{"formula": "CaWO4", "sg": "I41/a", "xc": "PET-OMAD-S (machine-learned potential)", "shear modulus (Hill average) [GPa]": 27.65, "Young's modulus (Hill average) [GPa]": 74.54, "elastic constant C11 [GPa]": 142.2, "elastic constant C12 [GPa]": 70.06, "elastic constant C13 [GPa]": 47.19, "elastic constant C33 [GPa]": 127.8, "experimental value": "shear modulus 37.18 GPa (tetragonal, 295 K, Hill average of single-crystal elastic constants), Young's modulus 96 GPa, C11 143 GPa (single crystal, 293 K), C12 63.5 GPa (300 K, ultrasound velocities), C13 50.4 GPa (single crystal, 293 K), C33 128 GPa (single crystal, 293 K)"}
{"formula": "orthorhombic Al5PAs3Sb", "sg": "#44", "xc": "DFT-PBEsol", "shear modulus (Hill average) [GPa]": 37.77, "Young's modulus (Hill average) [GPa]": 96.11, "Poisson's ratio (Hill average)": 0.272, "Vickers hardness (empirical estimate) [GPa]": 5.704, "longitudinal speed of sound in a polycrystal [km/s]": 5.773}
{"formula": "orthorhombic Cs4Ag2TaNbSe8", "sg": "#22", "xc": "PET-MAD-S 1.6 (machine-learned potential)", "shear modulus (Hill average) [GPa]": 8.47, "Young's modulus (Hill average) [GPa]": 21.51, "highest zone-centre vibration of the computed cell [cm⁻¹]": 307.6, "energy of mixing from Cs2AgNbSe4 and Cs2AgTaSe4 in the Fddd structure [meV/atom]": -0.039, "Poisson's ratio (Hill average)": 0.270, "longitudinal speed of sound in a polycrystal [km/s]": 2.367}
{"formula": "cubic Ni4AlGe3", "sg": "#229", "xc": "PET-OMat-S (machine-learned potential)", "shear modulus (Hill average) [GPa]": 18.74, "Young's modulus (Hill average) [GPa]": 53.75, "highest zone-centre vibration of the computed cell [cm⁻¹]": 275.8, "energy of mixing from NiAl and NiGe in the Pm-3m structure [meV/atom]": 9.377, "Poisson's ratio (Hill average)": 0.434, "longitudinal speed of sound in a polycrystal [km/s]": 4.516}
{"formula": "trigonal HfPtTi2S8", "sg": "#156", "xc": "rVV10", "shear modulus (Hill average) [GPa]": 27.44, "Young's modulus (Hill average) [GPa]": 67.96, "elastic constant C11 [GPa]": 144.4, "elastic constant C12 [GPa]": 35.25, "elastic constant C13 [GPa]": 15.56, "elastic constant C33 [GPa]": 42.10}
{"formula": "hexagonal BaLiSi", "sg": "#194", "xc": "PET-OMat-S (machine-learned potential)", "remark": "doubtful: it relaxed to a cell whose proportions differ from the given one's by over 8%", "shear modulus (Hill average) [GPa]": 10.83, "Young's modulus (Hill average) [GPa]": 28.70, "elastic constant C11 [GPa]": 46.91, "elastic constant C12 [GPa]": 19.08, "elastic constant C13 [GPa]": 23.18, "elastic constant C33 [GPa]": 27.98}
{"formula": "monoclinic AgBO2", "sg": "#9", "xc": "MACE-MPA-0 (machine-learned potential)", "remark": "doubtful: it relaxed to a cell whose proportions differ from the given one's by over 8%", "shear modulus (Hill average) [GPa]": 11.47, "Young's modulus (Hill average) [GPa]": 30.14, "Poisson's ratio (Hill average)": 0.314, "longitudinal speed of sound in a polycrystal [km/s]": 3.349, "transverse speed of sound in a polycrystal [km/s]": 1.745, "elastic Debye temperature [K]": 227.9}
{"formula": "PbGe3", "sg": "C2/m", "xc": "PET-OMAD-S (machine-learned potential)", "shear modulus (Hill average) [GPa]": 22.04, "Young's modulus (Hill average) [GPa]": 57.42, "highest zone-centre vibration of the computed cell [cm⁻¹]": 261.9, "Poisson's ratio (Hill average)": 0.303, "longitudinal speed of sound in a polycrystal [km/s]": 3.457, "transverse speed of sound in a polycrystal [km/s]": 1.839}